Calculated properties

## cubic erbium in Fm$\bar{3}$m, #225
DFT-PBEsol results
V/N: 30.3 Å³/atom
experiment: Er (P63/mmc): volume 30.50 Å³/atom (43 K, diffraction)

## monoclinic AuCu$_5$Sn$_6$ in C2/m, #12, ε_[100] = +1.5%, uniaxial
SevenNet-l3i5 (machine-learned potential) results
V/N: 20.1 Å³/atom

## rhombohedral BaLaFe$_2$O$_6$ in R32, #155
PET-OMat-S (machine-learned potential) results
V/N: 12.7 Å³/atom

## tetragonal IrAgNiAl$_9$ in P4mm, #99
DFT-PBE results
V/N: 15.2 Å³/atom